crystal	symmetry	theory	average volume per atom [Å³/atom]	measured
MgNb2O9PbSr2	P-3m1, no. 164	r²SCAN+rVV10	13	-
ZrTi2C3	P-3m1	CHGNet 0.3.0 (machine-learned potential)	11	-
alpha-quartz germanium oxide	-	rigid-ion Morse (force field)	17	volume 13.53 Å³/atom (diffraction)
hexagonal hafnium diboride	-	GGA-PBEsol	10	volume 9.90 Å³/atom (diffraction)
Br4ClCs5	I4/m, no. 87	PET-OMAD-S (machine-learned potential)	45	-
GaInS2	R3m, no. 160	PET-OMat-S+D3(BJ) (machine-learned potential)	24	-
PbCdSSe	P63mc	PET-OMat-S (machine-learned potential)	30	-
Sr4Sb4BiP3	I4mm	r²SCAN	31	-